Computed values

| crystal | space group | system | theory | remark | result | expt. |
|---|---|---|---|---|---|---|
| Mo2CCl2 | P-3m1 | - | r2SCAN+D4 | - | mass density 5.50 g cm⁻³; energy above the lowest-energy combination of other phases 165 meV atom⁻¹ | - |
| Sr3BiN | Pm-3m | - | r2SCAN meta-GGA | - | ε_elec from r2SCAN 9.27 | - |
| Heusler ScPd2Al | Fm-3m | - | r2SCAN, for the best-conducting or the mean polarisation | - | lowest plasmon energy (best-conducting or mean polarization) 12.77 eV | - |
| Li7N2H | P-6m2 | - | r2SCAN meta-GGA | - | net magnetic moment μ 0.00 μ_B/atom | - |
| CsTa3Te3 | P6_3/m | - | r2SCAN+rVV10 | - | mass density 8.19 g cm⁻³ | - |
| Ca2Au3Bi | Pmm2 | - | r2SCAN with spin-orbit coupling | - | average spin splitting at the Fermi level (r2SCAN) 82 meV | - |
| CsNaB2Se6 | P1 | - | DD-r2SCANH with spin-orbit coupling | - | calculated band-gap energy 3.02 eV | - |
| LiTiNi2 | Fm-3m | - | r2SCAN meta-GGA | - | ΔHf -0.17 eV per atom | - |
| BaSb2Po5 | P4/mmm | - | r2SCAN meta-GGA | - | ΔHf -0.33 eV per atom | - |
| Cs3Ag2Ge2Cl9 | Cm | - | r2SCAN meta-GGA | or more | mh* along the heaviest direction 50 m_e | - |
| B1 CsH | - | - | the Bethe-Salpeter equation (on r2SCAN's bands) | - | first bright exciton's total oscillator strength 3.03 per nm³; oscillator strength of the first bright exciton along its strongest polarization direction 3.0 per nm³; Bethe-Salpeter binding energy Eb of the first singlet exciton 0.593 eV; first bright exciton energy above S1 0.000 meV | - |
| ThMgH6 | R-3m | - | r2SCAN+rVV10 | - | ΔHf -0.41 eV per atom | - |
| Cs2HfF6 | Fm-3m | - | r2SCAN meta-GGA | - | total (electronic + ionic) dielectric constant 6.9 | - |
| K4Sr2Sb2O | I4/mmm | - | r2SCAN meta-GGA | without LO-TO splitting | maximum zone-center phonon frequency (no LO-TO splitting) 361 cm-1 | - |
| LiRaCl3 | R-3c | - | r2SCAN meta-GGA | without LO-TO splitting | maximum zone-center phonon frequency (no LO-TO splitting) 316 cm-1 | - |
| LiLaAs2 | P4/nmm | - | r2SCAN meta-GGA | - | cell volume per atom 22.0 A^3/atom | - |
| Sb3O3(BO3) | P6_3/m | - | r2SCAN meta-GGA | - | total (electronic + ionic) dielectric constant 10.8 | - |
| ThTc2Si2 | I4/mmm | - | PBEsol, harmonic | - | lowest Γ-point optical phonon frequency (PBEsol, negative if imaginary) 93 cm-1; highest zone-centre vibrational frequency in PBEsol neglecting LO–TO splitting 386 cm-1; lowest phonon frequency at cell-doubling q-points (PBEsol, negative if imaginary) 59 cm-1; GGA-PBEsol frequency of the leading phonon instability (negative, 0 if absent) 0 cm-1; PBEsol highest phonon frequency ω_max 393 cm-1; average phonon frequency (PBEsol) 216 cm-1 | - |
| Rh2CdIn | Fm-3m | - | r2SCAN meta-GGA | - | ΔHf -0.39 eV per atom | - |
| RbAu | P2_12_12_1 | - | r2SCAN meta-GGA | - | net magnetic moment μ 0.00 μ_B/atom | - |
| CaNi2Ga3 | P6/mmm | - | r2SCAN meta-GGA | - | cell volume per atom 15.8 A^3/atom | - |
| KRh2P2 | I4/mmm | - | r2SCAN+rVV10 | - | cell volume per atom 19.6 A^3/atom | volume 19.59 Å³/atom (diffraction) |
| YSeI | Pmmn | - | GGA-PBE | - | mass density 4.00 g cm⁻³; energy above the lowest-energy combination of other phases -16 meV atom⁻¹; cohesive energy (E_coh) 4.43 eV per atom | - |
| V2O5 | Pmc2_1 | - | r2SCAN meta-GGA | - | mass density 3.18 g cm⁻³; energy above the lowest-energy combination of other phases 11 meV atom⁻¹; cohesive energy (E_coh) 5.83 eV per atom | V2O5 (Pmmn): cohesive energy 5.56 eV per atom; V2O5 (shcherbinaite, Pmmn): density 3.36 g/cm³ (synthetic) |
| AsSCl | P2_1/c | - | HSE06 hybrid DFT | - | calculated band-gap energy 2.48 eV | - |
| K3CuMo2O8 | C2/c | compare: mixture | RPBE | - | volume calculated with the RPBE functional 23.49 A^3/atom; RPBE formation energy -1.867 eV per atom | - |
| NaPd2S3 | P-3m1 | - | r2SCAN+rVV10 | - | mass density 4.64 g cm⁻³; cohesive energy (E_coh) 3.83 eV per atom | - |
| TeSe2 | P-3m1 | - | r2SCAN+rVV10 | - | calculated direct band gap 0.15 eV | - |
| La2SiCl2 | R-3m | - | HSE06 hybrid DFT | - | calculated direct band gap 0.83 eV | - |
| Sr4In3Ge4 | C2/m | - | r2SCAN meta-GGA | - | cell volume per atom 27.3 A^3/atom | - |
| Na2ThTi3O9 | P-3c1 | - | r2SCAN, of the electrons alone, at long wavelengths | - | RI 2.376; n_max − n_min 0.055 | - |
| NaBiO2 | C2/c | - | HSE06 hybrid DFT | - | calculated direct band gap 1.88 eV | - |